Computed values

At the HSEsol level, an ultrathin sheet of Te2W (biaxial in-plane strain ε = -0.5%) (remark: doubtful: the step to a band edge, which was taken from another method's bands, may not hold here) shows a calculated E_g of 1.74 eV.
At the DFT (PBEsol) level, a sheet of PdTaNbS6 (+3% biaxial strain in its plane) shows a calculated E_g of 0.00 eV.
At the MS2 level, CuO6Sn5 [P4mm] shows a calculated E_g of 0.00 eV.
At the SCAN level, InPbSi [P63/mmc] shows a calculated E_g of 0.00 eV.
As measured, LiGaS2 (Pna21) has a band gap of 4.15 eV. At the DFT (PBE) level, LiGaS2 [P3m1] shows a calculated E_g of 0.65 eV.
In experiments on O3SnSr (Pnma), the band gap is 4.1 eV. According to HSE06@PBE, O3SnSr [Imma] has a calculated E_g of 3.06 eV.
At the DFT (PBEsol) level, Ga2AlP3 [I-4m2] (-1.6% biaxial strain in the (001) plane) shows a calculated E_g of 1.39 eV.
Experimentally, unstrained O4SiZr (body-centred tetragonal, I41/amd) has a band gap of 6.5 eV (approximate experimental value). According to revTPSS, zircon (O4SiZr) (+3% equibiaxial strain in (100)) has a calculated E_g of 4.50 eV.
At the DFT (PBEsol) level, AuNiPdZn [F-43m] shows a calculated E_g of 0.00 eV.
At the DFT (PBE) level, AuLi3O3 [P42/mnm] (in the unit cell of Li3CuO3) shows a calculated E_g of 1.86 eV.
According to HSE06 hybrid DFT, Ta3VO10 [Pm] (at 12 GPa) has a calculated E_g of 2.63 eV.
In the lab, NaLiZnS2 (alloy, P-3m1) shows a band gap of 3.41 eV (UV-Vis transmission). At the DFT (PBEsol) level, NaLiZnS2 [I-4m2] shows a calculated E_g of 2.01 eV.